First-principles data

formula & space group & system & method & remark & result & expt. \\
\hline
CuTe2Cl & P21/c & two-dimensional structure, 2 layers & HSE & - & electron affinity 4.40 eV & - \\
ZrTiSi4 & F222 & (110) surface, 4.3 Å film & optB88-vdW & doubtful: it includes the strain energy of another functional's geometry & surface energy 1.78 J/m² & - \\
4H-Si & P63/mmc & - & TPSS & - & calculated band gap 0.72 eV & Si (diamond cubic, Fd-3m): band gap = 1.12 eV (300 K, absorptance spectroscopy with Tauc analysis) \\
Hf2CN & P4/mmm & (110) surface, 4.5 Å film & GGA-PBEsol & - & density of states within about 0.2 eV of the Fermi level 0.263 states/eV per atom & - \\
PdPb2(101) surface & I4/mcm & 8.9 Å film & r²SCAN & - & density of states within about 0.2 eV of the Fermi level 0.521 states/eV per atom & - \\
HfZrSi2O8 & I-4 & In substituting for Si (site 1 of 2), 1 in 4 & GGA-PBE & - & calculated gap between filled and empty levels 0.000 eV & - \\
W2C(010) surface & Pbcn & 9.1 Å film & PET-OMAD-S (machine-learned potential) & - & surface energy 3.45 J/m² & - \\
rutile RuO2 & - & P replacing O, 1 in 16 & DFT-LDA & doubtful: it includes the strain energy of another functional's geometry & substitution energy 4.19 eV & - \\
ordered Ge1.5Si1.5N4 & Imm2 & - & DFT-LDA & - & formation energy -0.98 eV per atom & - \\
Si2GeN4 & Imma & - & PET-MAD-S 1.6 (machine-learned potential) & - & formation energy -0.74 eV per atom & - \\
ZrSnS2Se2 & P2/m & two-dimensional structure, 3 layers & r2SCAN+rVV10+SOC & doubtful & density of states within about 0.2 eV of the Fermi level 0.085 states/eV per atom & - \\
PbCl2-type BaBr2 & - & - & PBEsol+D3(BJ) & doubtful: it includes the strain energy of another functional's geometry & formation energy -2.71 eV per atom & formation enthalpy = -180.4 kcal/mol (298 K) \\
YNbO4(100) surface & P21 & 15.3 Å film & GGA-PBE & - & electron affinity 3.95 eV & - \\
MoSSe & - & N substituting for S in a sheet, under +1% of biaxial strain in its plane, 1 in 12 & GGA-PBEsol & - & lattice constant a 3.232 Å; height between the outermost atoms 3.403 Å; mean distance from the doped site to its 3 nearest neighbours 1.995 Å; change in area per atom 0.000 % & - \\
MoSiC2 & P3m1 & - & GGA-PBE & - & formation energy 0.18 eV per atom & - \\
SnCSi22 & P1 & - & MACE-MPA-0 (machine-learned potential) & - & longitudinal speed of sound in a polycrystal 7.207 km/s; transverse speed of sound in a polycrystal 4.136 km/s; elastic Debye temperature 503.4 K & - \\
WMoS3Se & Cm & sheet, 1 layer & PBE+D3(BJ) & doubtful & ionization potential 5.83 eV & - \\
B11 TiAg & P4/nmm & (110) surface, 4.1 Å film & GGA-PBEsol & - & density of states within about 0.2 eV of the Fermi level 1.279 states/eV per atom & - \\
Ag2Mg2CO & R3m & N replacing C, under -0.8% of biaxial strain in the (0001) plane (on the ordered crystal's own axes), 1 in 4 & GGA-PBEsol & - & lattice constant a 3.186 Å; lattice constant c 30.78 Å; mean distance from the doped site to its 6 nearest neighbours 2.469 Å; change in volume per atom 2.288 % & - \\
alpha-Al2O3(0001) surface & - & 8.8 Å film & GGA-PBE & - & surface energy 1.55 J/m² & Al2O3 (R-3c): mean surface energy = 1 J/m² (from equilibrium with liquid nickel, sessile drop) \\
ordered Sn0.5Si0.5C & R3m & - & GGA-PBE & - & lattice constant a 3.348 Å; lattice constant c 16.51 Å; density 5.307 g/cm³; mean distance to the nearest neighbour 1.962 Å; mean distance from Si to its 4 nearest neighbours 1.976 Å & - \\
In3GaSbP3 & R3m & - & PBEsol+D3(BJ)-ATM & - & bulk modulus 67 GPa & - \\
cubic Sc3In(111) surface & - & 10.3 Å film & GGA-PBEsol & - & work function 3.81 eV & - \\
SrTaNO2(010) surface & Pmc21 & 5.7 Å film & GGA-PBEsol & - & surface energy 1.25 J/m² & - \\
infinite-layer CaCuO2 & - & Ag replacing Cu, 12.5% Ag & GGA-PBEsol & - & density of states within about 0.4 eV of the Fermi level 0.187 states/eV per atom & - \\
ordered HfTe1.5S1.5 & - & neutral vacant Hf site (site 1 of 2) in a sheet, 32-atom cell, from the pure elements & WC & doubtful: it includes the strain energy of another functional's geometry & formation energy 4.90 eV & - \\
TiNiGe & Pnma & - & r²SCAN & - & lattice constant a 6.230 Å; lattice constant b 3.727 Å; lattice constant c 7.096 Å; density 7.224 g/cm³; mean distance to the nearest neighbour 2.437 Å; shortest distance between two atoms 2.353 Å & a = 6.244, b = 3.747, c = 7.147 Å (powder, experimental cell quoted from ICSD 53862, on the paper's own axes), density = 7.11 g/cm³ (NiTiSi type, 293 K, X-ray density, X-ray diffraction) \\
BaZnPF(100) surface & P4/nmm & 6.3 Å film & r²SCAN & doubtful: it includes the strain energy of another functional's geometry & surface energy 0.74 J/m² & - \\
2H-SiC & P63mc & (10-10) surface, 10.7 Å film, hydrogen-capped & PET-MAD-S 1.6 (machine-learned potential) & - & surface energy relative to the bulk and H2 molecules 0.088 J/m² & - \\
NbZrN2 & P-6m2 & - & GGA-PBEsol & - & density of states within about 0.4 eV of the Fermi level 0.377 states/eV per atom & - \\
CdPbO2 & P4mm & sheet, 4 layers & PBE0@PBE & - & calculated band gap 2.78 eV & - \\
ordered CdSe0.125S0.125Te0.75 & Cm & - & GGA-PBEsol & - & formation energy -0.42 eV per atom & - \\